First-principles data

KTP-type TlTiO(PO4) by GGA-PBEsol → optical permittivity ε_opt 4.58
cubic Ca3Al2Si3O12 (Ia-3d) by r²SCAN+rVV10 → static dielectric constant κ 8.4 [observed: static permittivity 7.6 (grossularite garnet)]
NbAu2 (P6/mmm) by vdW-DF3-opt2 → cell volume per atom 17.2 Å³/atom [observed: volume 16.89 Å³/atom (diffraction)]
fluorite UO2, on the r2SCAN+U structure by CAM-B3LYP → calculated band gap 6.05 eV [observed: band gap 1.87 eV (approximate value)]
211 MAX phase Cr2AlC by revPBE → rigidity modulus μ of the isotropic aggregate 127 GPa, isotropic Young's modulus 304 GPa, ν (polycrystalline) 0.197, elastic tensor component C11 334 GPa, elastic tensor component C12 66.2 GPa, elastic tensor component C13 90.9 GPa [observed: shear modulus 105 GPa (polycrystal, ultrasonic speeds of sound), Young's modulus 278 GPa (polycrystal, 298 K, hot-pressed at 1400 C for 1 h), Poisson's ratio 0.2]
tetragonal CeRhIn5 (P4/mmm) by GGA-PBE → magnetic moment per atom 0.12 Bohr magnetons per atom
layered perovskite Sr2RuO4 (I4/mmm) by RPBE → bulk modulus B0 118 GPa
orthorhombic La4Ni3O10 (Cmce) by PBE0 → Ni spin magnetic moment ms 1.46 μ_B
tetragonal ZrSiO4 (I4_1/amd) by r²SCAN0 → lattice parameter a 6.587 Å, c-axis length 5.954 Å [observed: a = 6.604, c = 6.006 Å (zircon, natural, annealed 1 h at 1100 C in borate flux, X-ray powder diffraction)]
tetragonal Na3PS4 (P-421c) by optB88-vdW → formation energy -0.98 eV atom⁻¹
full-Heusler Pd2HfIn by GGA-PBE → lattice parameter a 6.595 Å [observed: a = 6.53 Å (L2_1 Heusler, polycrystal, powder XRD)]
D8m V5Si3 by HSEsol → cell volume per atom 12.4 Å³/atom [observed: volume 13.21 Å³/atom (diffraction)]
cubic Cr23C6 (Fm-3m) by revPBE+D3 → magnetic moment per atom 0.00 Bohr magnetons per atom
orthorhombic CaTaO2N (Pmc2_1) by GGA-PBEsol → formation energy -2.50 eV atom⁻¹
CsCu2I3 (Cmcm) by r²SCAN+D4 → cell volume per atom 34.7 Å³/atom [observed: volume 35.30 Å³/atom (diffraction)]
B2 RhAl (Pm-3m) by revPBE → cell volume per atom 13.7 Å³/atom